First-principles data

Calculations on SnSiO4 [Cmmm] (+6.75% shear strain between [100] and [010]) with GW (G₀W₀@LDA) yield a calculated smallest direct gap of 4.318 eV.

With DFT-HSE06, we obtain for InAlO$_{3}$ [P6$_{3}$/mmc, No. 194] a calculated smallest direct gap of 4.339 eV.

With r2SCAN+rVV10, we obtain for Ba3Sn2TiO9 [P4/mmm] (+1.6% biaxial strain in the (100) plane) a calculated smallest direct gap of 2.043 eV.

With PBE+D3(BJ), we obtain for In$_{2}$GaAlSe$_{6}$ [Cm, No. 8] a calculated smallest direct gap of 1.209 eV.

In experiments on InP (F-43m), the band gap is 1.42 eV (zincblende). Calculations on InP with HSE06+D3(BJ) yield a calculated smallest direct gap of 1.222 eV.

In the lab, unstrained BaZrO3 (cubic perovskite, Pm-3m) shows a smallest direct gap of 5.3 eV (Γ-Γ). With HSE06@PBE, we obtain for cubic BaZrO3 [Pm-3m] (+2.4% uniaxial strain along [111]) a calculated smallest direct gap of 5.142 eV.

With DFT-HSE06, we obtain for Ba$_{2}$ScGaO$_{4}$F$_{2}$ [I4/mmm, No. 139] a calculated smallest direct gap of 5.274 eV.

Calculations on ZrGeSi$_{4}$N$_{8}$ [Pm, No. 6] (-2.4% biaxial strain in the (001) plane) with PBE0@PBE yield a calculated smallest direct gap of 4.410 eV.